GFN1-xTB (tight binding) gives orthorhombic HfTi3O8 (Cmmm, no. 65) (+1% axial strain in the [100] direction) (remark: doubtful) an electron effective mass of 3.91 mₑ. WC gives GaP (remark: doubtful) an electron effective mass of 0.09 mₑ. As measured, it has an electron mass of 0.35 m_e (298 K). r²SCAN+D3(BJ) gives Janus SnSSe an electron effective mass of 0.37 mₑ. DFT (PBE) gives wurtzite CdTe (P63mc) an electron effective mass of 0.06 mₑ. In experiments on CdTe (F-43m), the electron mass is 0.096 m_e. DFT (PBEsol) predicts that an isolated sheet of InI3 has an electron effective mass of 1.08 mₑ. DFT (PBE) predicts that orthorhombic ZrSnHf2Si4O16 (Immm, no. 71) (-1.2% (001) biaxial strain) has an electron effective mass of 0.64 mₑ. DFT (PBE) predicts that rhombohedral In3AlO6 (R3, no. 146) (biaxially strained by +2.4% in the (10-10) plane, cell otherwise fixed) has an electron effective mass of 0.17 mₑ. DFT (PBE) gives cubic Pb2TiSnO6 (Fm-3m, no. 225) an electron effective mass of 0.29 mₑ.